ordered BaS0.2Se0.8 [No. 71]; PET-OMat-S (machine-learned potential) (remark: without LO-TO splitting); top zone-centre optical mode 186 cm⁻¹
ordered Al0.5In1.5O3 [No. 146]; r2SCAN; lowest zone-center optical phonon frequency (negative if imaginary) 138.3 cm⁻¹; direction-averaged optical dielectric constant 4.131; orientationally averaged refractive index in the long-wavelength limit 2.033; ne − no -0.055
Cs2TiF4Cl2 [C2/m]; PET-OMat-S (machine-learned potential) (remark: doubtful: it relaxed to a cell whose proportions differ from the given one's by over 8%); average volume per atom 30.3 Å^3/atom
BiGaO2S [No. 99]; HSE06 (remark: doubtful: it includes the strain energy of another functional's geometry); E_form -1.22 eV/atom
NaCeSe2 [No. 166]; MACE-MPA-0 (machine-learned potential); lowest zone-center optical phonon frequency (negative if imaginary) 104.7 cm⁻¹
ordered Ga0.5Al0.5P0.5Sb0.5 [No. 25], +1% biaxial strain parallel to (010); r2SCAN; longest Al–neighbour distance in the first coordination sphere 2.637 angstrom; strain perpendicular to the (010) plane -0.527 %
Fr2MoCuI6 [No. 225]; PBE0 (remark: not the ground state); average volume per atom 38.7 Å^3/atom
ordered Si2.5Ge1.5C [No. 160]; r2SCAN+SOC; E_form 0.34 eV/atom
Cu2SnS2Se [No. 44]; TASK (remark: doubtful: so small a gap may close between the k-points); calculated energy gap 0.05 eV
CdPb3S4 [No. 221]; r2SCAN; E_form -0.65 eV/atom
delafossite CuAlO2 [R-3m]; r2SCAN; average volume per atom 9.9 Å^3/atom [experiment: volume = 10.04 Å³/atom (diffraction)]
NiLuZn [No. 189]; r2SCAN; lowest zone-center optical phonon frequency (negative if imaginary) 57.63 cm⁻¹
ReFe2Ni [No. 123], at 2.5 GPa; r2SCAN; lowest zone-center optical phonon frequency (negative if imaginary) 163.7 cm⁻¹
LuCdPO [No. 166]; TASK; electron effective mass 0.38 m0
ordered Hf0.25Zr0.75NbN [No. 107]; r2SCAN; E_form -1.26 eV/atom
ordered Ga0.4In0.4Al0.2N [No. 166]; WC; calculated energy gap 0.89 eV